Calculated properties

trigonal Cs3BiSbBr9 (P3m1, no. 156), uniaxially strained by +2.4% along [1-100]
functional: DFT (PBE)
mean atomic volume: 42.0 Å³/atom

rhombohedral ordered In0.25Ga0.75Sb (R3m, no. 160)
functional: DFT (PBE)
mean atomic volume: 31.6 Å³/atom

B2 HfRu (Pm-3m, no. 221)
functional: PET-OMat-S (machine-learned potential)
mean atomic volume: 17.0 Å³/atom
expt.: volume 16.90 Å³/atom (diffraction)

half-Heusler ScNiSb
functional: DFT (PBE)
mean atomic volume: 19.1 Å³/atom